First-principles data

Task: estimate the r²SCAN result for the CoNi7Si8(0 2 -1) surface (No. 2) (spin-restricted).
Answer: vacuum work function 4.97 eV

Task: estimate the r2SCAN+rVV10 result for the Zr3Si2(3 0 1) surface (No. 127).
Answer: surface formation energy 2.38 J m⁻²

Task: estimate the r2SCAN+rVV10 result for Y3AlO (Pm-3m).
Answer: incompressibility 91 GPa

Q: What does LDA give for Zr3C2H (No. 164)?
A: The ρ_calc is 6.68 g/cm³, the decomposition energy ΔEd (compound minus competing phases) is 60 meV atom⁻¹ and the electronic DOS g(EF) is 0.58 per eV per atom.

Q: What does r²SCAN give for AgCd2InS4 (No. 31)?
A: The ρ_calc is 4.77 g/cm³, the decomposition energy ΔEd (compound minus competing phases) is 1 meV atom⁻¹ and the cohesive energy of the solid is 3.10 eV atom⁻¹.

Task: estimate the r²SCAN result for the Mg14Ag13(1 1 1) surface (No. 221).
Answer: surface formation energy 1.11 J m⁻²

Q: What does r2SCAN+rVV10 give for FeZrCl6 (No. 163)?
A: The magnetic moment per atom is 0.00 Bohr magnetons per atom.

Task: estimate the the study of a defect (r2SCAN+rVV10, along one configuration coordinate) result for a substitutional Cr impurity at the Ga site in Ga2Te3 (No. 9).
Answer: full width at half height of the defect luminescence band at 300 K 0.22 eV and Huang-Rhys factor of the defect 9.4

Task: estimate the r2SCAN+rVV10, against HSE06's band edges result for a substitutional Ga impurity at the C site in C2S2F4 (No. 61) (remark: relaxed again to a volume 10% smaller than its try's).
Answer: defect acceptor level above the valence band edge 2.35 eV, deepest defect energy level (above the VBM or below the CBM, whichever is closer) 2.20 eV, defect-related photoluminescence (PL) peak energy 1.46 eV and classical carrier capture barrier ΔEb 0.71 eV

Q: What does r²SCAN give for Ba4Nb2WO12 (No. 160)?
A: The elongation of the equilibrium crystal habit is 1.

Q: What does r²SCAN give for the (101) surface of GdLu3O6 (Ibca)?
A: The surface formation energy is 1.39 J m⁻².

Task: estimate the r2SCAN+rVV10 result for Zr2BS MAX phase.
Answer: calculated electronic band gap 0.00 eV

Q: What does r²SCAN give for Mg6FeO8 (Fm-3m)?
A: The ρ_calc is 3.72 g/cm³, the decomposition energy ΔEd (compound minus competing phases) is 20 meV atom⁻¹ and the cohesive energy of the solid is 5.17 eV atom⁻¹.

Q: What does r²SCAN give for the Ca8Al8O19(0 0 1) surface (No. 8) (remark: may be polar)?
A: The surface formation energy is 1.66 J m⁻².

Task: estimate the r²SCAN result for Sr8Rh5 (No. 221).
Answer: volume 29.3 Å³/atom

Q: What does r²SCAN give for Ca23PdHf4O32 (No. 65)?
A: The ΔHf is -3.25 eV atom⁻¹.

Q: What does r²SCAN give for CeCu2Zn3 (No. 191)?
A: The volume is 16.4 Å³/atom.
In experiments on CeCu2Zn3 (P6/mmm), the volume is 16.45 Å³/atom (diffraction).

Q: What does r²SCAN give for Sc5MgAl4 (No. 123)?
A: The incompressibility is 74 GPa.

Task: estimate the r²SCAN result for a neutral O vacancy in Sc3CrO6 (R-3) (O-rich).
Answer: ΔEf 6.25 eV

Task: estimate the r2SCAN+rVV10 result for the (101) surface of SnIBr (Pnma).
Answer: surface formation energy 0.17 J m⁻²

Q: What does r²SCAN give for Ta2GaP (P63/mmc) (no spin)?
A: The ΔHf is -0.42 eV atom⁻¹.

Q: What does r2SCAN+rVV10 give for KCuSe (P63/mmc) (remark: another defect is cheaper)?
A: The formation energy of the most stable exchange antisite pair is 2.48 eV.

Task: estimate the r²SCAN result for the NaPd3B(0001) surface (No. 191) (remark: on (0001), with the saddle 0.71 eV below the gas).
Answer: H2S dissociation barrier starting from the gas-phase molecule at the r2SCAN level 0.00 eV

Q: What does r²SCAN give for Ni2NbAl (No. 225)?
A: The volume is 13.2 Å³/atom.

Task: estimate the RPBE result for the Sc3GaC(1 0 0) surface (No. 221).
Answer: adsorption energy of atomic nitrogen at the GGA-RPBE level -2.63 eV

Task: estimate the r²SCAN result for Ca3Rh7B2 (No. 166).
Answer: ρ_calc 7.67 g/cm³, decomposition energy ΔEd (compound minus competing phases) 36 meV atom⁻¹, cohesive energy of the solid 5.26 eV atom⁻¹ and electronic DOS g(EF) 0.62 per eV per atom

Task: estimate the r²SCAN result for the KInSe2(1 0 2) surface (No. 122).
Answer: surface formation energy 0.37 J m⁻²

Q: What does r²SCAN give for CaV2O6 (No. 60)?
A: The volume is 11.3 Å³/atom.

Q: What does G₀W₀@r2SCAN give for AgSbTeO2F6 (P21/c)?
A: The calculated direct–fundamental quasiparticle gap difference (G₀W₀, electron–hole interaction neglected) is 0.00 eV.

Q: What does rev-vdW-DF2 give for ordered Bi2Te1.5S1.5 (No. 160)?
A: The volume is 30.3 Å³/atom.

Q: What does the study of doping limits (r2SCAN+rVV10, against HSE06's band edges) give for MgB4 (Pnma)?
A: The CBM energy minus n-type Fermi-level pinning energy is 0.11 eV and the p-type Fermi-level pinning energy above the valence-band maximum is -1.89 eV.

Q: What does r²SCAN give for the Gd15LuCu16O48(11-20) surface (No. 146) (remark: may be polar)?
A: The surface formation energy is 1.26 J m⁻².